[DFT-r2SCAN] BiCuSeO(100) surface (P4/nmm, tetragonal), 3.9 Å film: VBM depth below vacuum = 3.89 eV
[MACE-MPA-0 (machine-learned potential)] Li2ScBiS4 (C2/m, monoclinic): G_VRH = 22.04 GPa, isotropic Young's modulus in the Voigt–Reuss–Hill (VRH) scheme = 56.47 GPa
[DFT-PBE] LaYO3(11-20) surface (P3m1, trigonal), 7.6 Å film: average nearest-neighbour interatomic distance = 2.225 Å, vertical distance between the film's topmost and bottommost nuclei = 5.987 Å, closest atom–atom distance = 2.154 Å
[MACE-MPA-0+D3(BJ) (machine-learned potential)] 3R-WS2: volume per atom = 17.7 A^3/atom [observed: volume = 17.74 Å³/atom (diffraction)]
[r2SCAN+rVV10] Ta3VO10 (Amm2, orthorhombic), Mo_{Ta} center (site 3 of 3), 1 in 9: theoretical largest spacing between adjacent energy levels near the Fermi level = 1.950 eV, theoretical energy gap between occupied and unoccupied states = 0.717 eV
[r2SCAN+rVV10] BP, thin (110)-oriented layer, about 11 Å thick, with As for the outermost P: EA = 4.91 eV
[PW91] Cs2CaHgF6 (Fm-3m, cubic): volume per atom = 19.5 A^3/atom
[rev-vdW-DF2] Janus PtSSe, two-dimensional crystal, 3 layers (remark: doubtful): VBM depth below vacuum = 6.02 eV
[WC] VPtNi (C2/c, monoclinic): theoretical E_gap = 0.00 eV
[optB88-vdW] 1T-TiSe2 (P-3m1), In substituting for Ti, 1 in 9 (remark: doubtful: it includes the strain energy of another functional's geometry): ΔE_sub = 2.97 eV
[DFT-r2SCAN] CaPd2Si2 (I4/mmm, tetragonal), As_{Si} center, 1 in 10: ΔE_sub = -0.20 eV
[PBE+D3(BJ)] ReW3S4Se4 (R3m, rhombohedral): mixing energy relative to WSSe and ReSSe in the R3m structure = 5.018 meV/atom
[BLYP] HfSn3O8 (C222, orthorhombic), N_{O} center (site 3 of 3), 4.17% N: net spin magnetization integrated over the cell = 1 Bohr magnetons, maximum site-projected spin moment = 0.896 Bohr magnetons
[DFT-PBEsol] rock-salt CdS (Fm-3m): volume per atom = 19.7 A^3/atom [observed: CdS (F-43m): volume = 24.81 Å³/atom (diffraction)]
[DFT-PBEsol] SiGe (Imm2), S substituting for Ge, 1 in 16: unit cell dimension a = 3.897 Å, b lattice parameter = 6.778 Å, unit cell dimension c = 6.621 Å, ⟨d⟩ from the doped site to its 4 NNs = 2.563 Å, per-atom volume change ΔV/V_0 = -3.619 %
[DFT-PBE] Ti2CrN3(110) surface (I4/mmm, tetragonal), 8.4 Å film: work function Φ = 3.40 eV
[r2SCAN+SOC] Li4Ag2InBi (R3m, rhombohedral) (remark: doubtful: it includes the strain energy of another functional's geometry): formation energy per atom = -0.34 eV atom⁻¹
[DFT-PBEsol] Ca3S2Se(11-20) surface (P-6m2, hexagonal), 6.0 Å film: VBM depth below vacuum = 4.38 eV
[PW91] Mg7Zn (P-6m2) (remark: doubtful): mean density of states in a window of roughly ±0.4 eV centred on E_F = 0.364 states/eV per atom
[DFT-PBE] SrNi2As2 (I4/mmm, tetragonal), neutral Va_{Sr} center, 25-atom cell: mean outward displacement of first-shell atoms from the defect site = -0.004 Å, max. displacement of host atoms = 0.066 Å
[PBE+D3(BJ)] YTe3 (Cmcm, orthorhombic): unit cell dimension a = 4.290 Å, b lattice parameter = 25.19 Å, unit cell dimension c = 4.261 Å, ρ = 6.805 g/cm³, average nearest-neighbour interatomic distance = 3.091 Å, average interlayer distance d = 12.59 Å
[PET-OMAD-S (machine-learned potential)] GaAs(0001) surface (R-3m, rhombohedral), 20.0 Å film: surface energy per unit area = 0.94 J/m² [observed: GaAs (zinc-blende, F-43m): surface energy = 0.86 J/m² ((110) face)]
[DFT (LDA)] TaMo3Se8 (P-6m2, hexagonal), neutral Se_{Mo} center (site 2 of 2), 36-atom cell: mean density of states in a window of roughly ±0.4 eV centred on E_F = 0.311 states/eV per atom
[DFT (LDA)] SnSi5(010) surface (Imm2, orthorhombic), 17.8 Å film, hydrogen-capped: VBM depth below vacuum = 4.37 eV
[PBE+rVV10L] β-InSe, Bi_{Se} center, 1 in 16 (remark: doubtful): net spin magnetization integrated over the cell = 0.321 Bohr magnetons, maximum site-projected spin moment = 0.100 Bohr magnetons
[DFT-r2SCAN] MoAlB MAB phase(001) surface, 4.6 Å film: average nearest-neighbour interatomic distance = 2.136 Å, vertical distance between the film's topmost and bottommost nuclei = 3.201 Å, closest atom–atom distance = 1.746 Å
[PBE+D4] NaCl-type BaO(110) surface, 7.9 Å film (remark: doubtful: it includes the strain energy of another functional's geometry): surface energy per unit area = 0.75 J/m²
[DFT-r2SCAN] NiRh3Cu2Al2 (Fmm2) (remark: doubtful: it includes the strain energy of another functional's geometry): formation energy per atom = -0.31 eV atom⁻¹
[rVV10] Sn4Ge4Te9S3 (P1, triclinic): formation energy per atom = -0.19 eV atom⁻¹
[DFT-PBEsol] SnGeSi5C5 (Cm): volume per atom = 16.8 A^3/atom
[DFT-r2SCAN] Cu2InGaW4O16 (C2, monoclinic): volume per atom = 11.2 A^3/atom
[DFT-HSE06] KF, thin (110)-oriented layer, about 11 Å thick: EA = 0.89 eV